Computed values

Compound  Symmetry  Case  measured  Theory  Remark  Result
BaHfSb<sub>2</sub>  #12  -  -  SevenNet-l3i5 (machine-learned potential)  -  highest phonon frequency at q = 0 for the cell used in the calculation 124.7 cm-1
C54 TiSi<sub>2</sub>  #70  under biaxial strain of +2% in the (010) plane  unstrained TiSi2 (Fddd): volume = 14.14 Å³/atom (diffraction)  r2SCAN meta-GGA  -  mean atomic volume 14.5 Å^3/atom
WRu3  Pm-3m  -  -  r2SCAN meta-GGA  -  lowest Γ-point phonon frequency excluding acoustic modes (imaginary reported as negative) 113.7 cm-1; λ<sub>e</sub>-ph 0.682; electron mean free path at 300 K 6.793 nm
In<sub>2</sub>Al<sub>2</sub>N<sub>3</sub>As  #25  using the Ga<sub>2</sub>Al<sub>2</sub>N<sub>3</sub>As cell parameters  -  r2SCAN meta-GGA  -  lowest Γ-point phonon frequency excluding acoustic modes (imaginary reported as negative) 43.35 cm-1
MgV4AlC2  P-6m2  -  -  SOGGA  -  calculated band gap 0.00 eV
ordered Sr<sub>0.5</sub>Ca<sub>0.5</sub>O  #166  -  -  mTASK  -  hole effective mass (harmonic mean over directions) 0.990 m_0
HfAgZn  #187  -  -  MS0  -  mean atomic volume 17.0 Å^3/atom
ordered CuGaS<sub>0.5</sub>Te<sub>1.5</sub>  #5  (001)-plane biaxial strain: +2%, cell clamped out of plane  -  DFT (PBEsol)  without LO-TO splitting  highest phonon wavenumber at q = 0 (without LO–TO splitting) 280 cm-1
La3Y2LuSb3Bi3  Cm  -  -  r2SCAN meta-GGA  -  a-axis lattice constant 7.868 Å; b lattice parameter 13.63 Å; lattice parameter c 7.848 Å; D<sub>calc</sub> 7.378 g cm⁻³; average distance from each atom to its closest neighbor 3.155 Å; β (conventional cell) 109.5 °
BaLaCoSe<sub>4</sub>  #107  -  -  DFT (PBEsol)  -  C<sub>33</sub> 78.83 GPa; C<sub>44</sub> 17.95 GPa; Poisson's ratio (Hill) 0.332; longitudinal sound velocity v<sub>l</sub> (polycrystalline) 3.631 km/s; polycrystalline transverse sound velocity 1.819 km/s; Θ<sub>D</sub> (elastic) 209.1 K
Sc<sub>5</sub>GaN<sub>6</sub>  #10  -  -  r2SCAN meta-GGA  -  D<sub>calc</sub> 4.729 g cm⁻³; average distance from each atom to its closest neighbor 2.210 Å; a-axis lattice constant 5.476 Å; b lattice parameter 3.150 Å; lattice parameter c 7.706 Å; β (conventional cell) 90.69 °
CdTl<sub>4</sub>Sb<sub>4</sub>Te  #160  -  -  PET-MAD-S 1.6 (machine-learned potential)  -  mean atomic volume 37.0 Å^3/atom
CdZn<sub>2</sub>Se<sub>2</sub>Te  #36  -  -  DFT (PBEsol)  -  ΔE<sub>f</sub> -0.54 eV per atom
ordered SnPbS<sub>1.5</sub>Se<sub>0.5</sub>  #47  -  -  r2SCAN meta-GGA  -  D<sub>calc</sub> 6.519 g cm⁻³; average distance from each atom to its closest neighbor 2.955 Å; a-axis lattice constant 4.204 Å; b lattice parameter 5.958 Å; lattice parameter c 8.410 Å; average bond length from Pb to its 6 closest atoms 2.975 Å
GaB2NAs2  P3m1  -  -  DFT-LDA  -  ΔE<sub>f</sub> -0.35 eV per atom
PbPtS3Se  C2/m  -  -  r2SCAN meta-GGA  without LO-TO splitting  highest phonon wavenumber at q = 0 (without LO–TO splitting) 323 cm-1